DFT-PBEsol gives α-Dy a cell volume per atom of 30.0 Å^3/atom. In the lab, it shows a volume of 31.53 Å³/atom (49 K, diffraction).
r²SCAN+D3 gives Mn2Mo3O8 (No. 186) (remark: D3 may have made this false) a cell volume per atom of 11.3 Å^3/atom. In the lab, Mn2Mo3O8 (P63mc) shows a volume of 11.48 Å³/atom (293 K, diffraction).
DFT (r2SCAN) gives TaCl5 (No. 12) an a of 19.001 Å, a lattice parameter b of 18.079 Å, a lattice constant c of 6.048 Å and an angle β between lattice vectors a and c of 90.62 degrees.
AM05 predicts that skutterudite RhAs3 has a modulus of elasticity in shear (isotropic) of 79.0 GPa, a polycrystalline elastic modulus E of 197 GPa, a Poisson's ratio of a randomly oriented polycrystal of 0.249, a C11 of 245 GPa, a C12 of 73.7 GPa and a C13 of 73.7 GPa.
vdW-DF2 gives beta-Cs2SO4 an E_f of -1.94 eV per atom. Experiment gives it a formation enthalpy of -1442.6 kJ/mol, or -2.136 eV/atom (II, 298.15 K, solution calorimetry).
DFT-PBEsol gives ErAu2 (I4/mmm) an E_f of -0.90 eV per atom.
HSE06+D3 gives Ba9SrTi10O30 (No. 75) (remark: of the electrons alone, at long wavelengths) a real part of the refractive index of 2.27 and a birefringence Δn of 0.0701.
rVV10 predicts that LaOBr (No. 129) has an a of 4.187 Å and a lattice constant c of 7.495 Å. Experimentally, it has a = 4.145, c = 7.359 Å (PbFCl type).
vdW-DF3-opt2 predicts that CuFeS2 (I-42d) has an a of 5.221 Å and a lattice constant c of 10.266 Å. Experimentally, CuFeS2 (I-42d) has a = 5.28, c = 10.409 Å (tetragonal).
DFT-PBE predicts that ReCl3 (No. 166) (remark: it relaxed far from the starting structure) has an a of 10.340 Å and a lattice constant c of 24.731 Å. Experiment gives it a = 10.27, c = 20.37 Å.
hybrid DFT (HSE06) predicts that wurtzite GaN (No. 186) (r²SCAN-relaxed geometry) (remark: on the structure from r²SCAN, of the electrons alone, at long wavelengths) has a real part of the refractive index of 2.26 and a birefringence Δn of 0.0325. Measurements on it find a refractive index of 2.6 (at 400 nm).
r²SCAN, at 300 K with vibrations gives spinel CdCr2Se4 (Fd-3m) a cell volume per atom of 22.8 Å^3/atom. Measurements on CdCr2Se4 (Fd-3m) find a volume of 22.07 Å³/atom (diffraction).